{"formula": "Bi2O5Si", "sg": "#36", "case": "(100) in-plane biaxial strain of -1.5%", "xc": "MACE-MPA-0 (machine-learned potential)", "volume per atom [Å³ per atom]": 14.3}
{"formula": "Be2HgMg2S5", "sg": "#119", "case": "under 1.5 GPa pressure", "xc": "MS-PBEl", "volume per atom [Å³ per atom]": 19.5}
{"formula": "Ag2As2MgZn", "sg": "#115", "xc": "HSE12s", "volume per atom [Å³ per atom]": 20.4}
{"formula": "Cl2FPb", "sg": "#139", "xc": "DFT-PBEsol", "volume per atom [Å³ per atom]": 31.9}
{"formula": "Pd2Ta5", "sg": "#139", "case": "(001) in-plane biaxial strain of +0.8%", "xc": "MACE-MPA-0 (machine-learned potential)", "volume per atom [Å³ per atom]": 17.4}
{"formula": "MoS3SnTe", "sg": "#156", "case": "under 4 GPa pressure", "xc": "HSE06+D3(BJ)", "volume per atom [Å³ per atom]": 19.1}
{"formula": "Al2GaIn3Sb6", "sg": "#25", "xc": "DFT (r2SCAN)", "volume per atom [Å³ per atom]": 32.1}
{"formula": "Al3Ru2Zn", "sg": "#65", "xc": "PET-OMAD-S (machine-learned potential)", "volume per atom [Å³ per atom]": 13.4}
{"formula": "Rb2SnF2Cl4", "sg": "C2/m", "xc": "AM05", "volume per atom [Å³ per atom]": 26.2}
{"formula": "NaNb3O8", "sg": "#15", "xc": "hybrid DFT (HSE06)", "volume per atom [Å³ per atom]": 12.2, "observed": "NaNb3O8 (Pmmn): volume = 14.05 Å³/atom (diffraction)"}
{"formula": "Al3La3RhSn2", "sg": "#189", "xc": "PET-OMat-S (machine-learned potential)", "volume per atom [Å³ per atom]": 24.9}
{"formula": "Pb5S2Se2Te", "sg": "#160", "case": "+1% uniaxial deformation along [0001]", "xc": "MACE-MPA-0 (machine-learned potential)", "volume per atom [Å³ per atom]": 30.1}
{"formula": "SSbZn", "sg": "#31", "xc": "DFT-PBEsol", "volume per atom [Å³ per atom]": 23.0}
{"formula": "MgO2", "sg": "#205", "xc": "r2SCAN+D3(BJ)-ATM", "volume per atom [Å³ per atom]": 9.3}
{"formula": "Cu2Ir", "sg": "#63", "xc": "MACE-MPA-0 (machine-learned potential)", "volume per atom [Å³ per atom]": 12.9}
{"formula": "GaHf3Rh6Zn2", "sg": "#71", "case": "under 15 GPa pressure", "xc": "r2SCAN+rVV10", "volume per atom [Å³ per atom]": 14.1}
{"formula": "Br2Cl2CsGeRb", "sg": "#107", "xc": "PET-MAD-S 1.6 (machine-learned potential)", "volume per atom [Å³ per atom]": 36.3}
{"formula": "TlCdBiCl6", "sg": "P312", "xc": "MACE-MPA-0 (machine-learned potential)", "volume per atom [Å³ per atom]": 34.4}
{"formula": "AlHgSc2", "sg": "#123", "xc": "PET-OMAD-S (machine-learned potential)", "volume per atom [Å³ per atom]": 19.9}
{"formula": "Ca2PdNiZn", "sg": "Imm2", "case": "+3% biaxial strain in the (001) plane", "xc": "hybrid DFT (HSE06)", "volume per atom [Å³ per atom]": 21.3}
{"formula": "Mg4SnTe5", "sg": "Immm", "xc": "PET-OMAD-S (machine-learned potential)", "volume per atom [Å³ per atom]": 26.7}
{"formula": "FrBe2BO3F2", "sg": "R32", "xc": "LDA+SOC", "volume per atom [Å³ per atom]": 13.2}
{"formula": "β-N4Si3", "case": "(0001) in-plane biaxial strain of +1%", "xc": "DFT (LDA)", "volume per atom [Å³ per atom]": 10.4, "observed": "unstrained N4Si3 (P63/m): volume = 10.39 Å³/atom (200 K, diffraction)"}
{"formula": "Pd3CuGa2", "sg": "P4/mmm", "xc": "DFT (LDA)", "volume per atom [Å³ per atom]": 13.4}